At the PBE level, K2FeGe3Se8 (P21) shows an enthalpy of formation of -0.54 eV/atom.

In the lab, KTaO3 (Pm-3m) shows an electronic permittivity of 4.592. At the r²SCAN with independent particles and HSE06's gap level, KTaO3 (potassium metatantalate) (Pm-3m) (using the r²SCAN-relaxed structure) shows an electronic contribution to the dielectric constant of 4.45.

Experiment gives MgAl2O4 (Fd-3m) a formation enthalpy of -2299.9 kJ/mol, or -3.4053 eV/atom (298 K). At the vdW-DF-cx level, magnesium aluminium oxide spinel (Fd-3m) shows an enthalpy of formation of -3.12 eV/atom.

Experimentally, CuSbS2 (Pnma) has a volume of 20.70 Å³/atom (diffraction). At the HSEsol level, chalcostibite copper antimony disulphide (Pnma) shows an atomic volume of 20.1 Å3/atom.